{"compound": "BrCaPSr", "space_group": "#123", "system": "(1 1 0)-oriented surface, 12.3 Å film", "method": "PBE", "computed band gap [eV]": 0.8}
{"compound": "AsMoP2TaW", "space_group": "#8", "method": "RPBE", "computed band gap [eV]": 0.0}
{"compound": "breithauptite (NiSb)", "space_group": "#194", "system": "(10-10)-oriented surface, 10.2 Å film", "method": "LDA", "computed band gap [eV]": 0.0}
{"compound": "PbSb2O6", "space_group": "P-31m", "method": "PBE", "computed band gap [eV]": 1.9, "measured": "optical gap = 3.54 eV (taking the edge as indirect, at an unstated temperature, by diffuse reflectance, on a powder)"}
{"compound": "ordered In0.25Ga0.25Al0.5N", "space_group": "#82", "method": "LDA", "computed band gap [eV]": 2.1}
{"compound": "B1 NY", "system": "(0 0 1)-oriented surface, 7.3 Å film", "method": "r2SCAN", "computed band gap [eV]": 0.8, "measured": "bulk NY (Fm-3m): band gap = 1.5 eV"}
{"compound": "ordered GaSe0.5S0.5", "space_group": "#156", "system": "two-dimensional (2D) nanosheet, 3 layers", "method": "HSE06@PBE", "computed band gap [eV]": 2.1}
{"compound": "ordered CuInS0.5Te0.5Se", "space_group": "#5", "method": "HSE06", "computed band gap [eV]": 0.8}